First-principles data

DFT (r2SCAN) predicts that Sr2CaPbTe4 (P2/m, #10) (+1.5% strain along [001], no Poisson relaxation) (remark: without LO-TO splitting) has a top optical phonon of 172 cm⁻¹. DFT-LDA predicts that silicon disulfide (P3221, #154) (remark: without LO-TO splitting) has a top optical phonon of 540 cm⁻¹. When SiS2 (bulk chain structure of edge-sharing tetrahedra, Ibam) is measured, the highest zone-centre phonon is 630 cm⁻¹ (Raman). hybrid DFT (HSE06) predicts that Cu2GaIn3 (P-4m2, #115) (remark: without LO-TO splitting) has a top optical phonon of 186 cm⁻¹. hybrid DFT (HSE06) predicts that Ru3Zn (Pmmm, #47) has an energy of formation of 0.14 eV per atom.